Simulation summary

AM05 run on B20 chromium monosilicide (remark: doubtful) finished: atomic volume = 11.7 Å³/atom [measured: volume 12.33 Å³/atom (diffraction)]
DFT-PBE run on Zr₅HfN₆ [C2/m], +0.5% [001] uniaxial strain finished: average DOS within approximately ±0.4 eV of the Fermi level = 0.323 states/eV per atom, strain-induced change in total energy = 0.304 meV per atom, stress along the uniaxial loading direction (positive for tension) = 1.888 GPa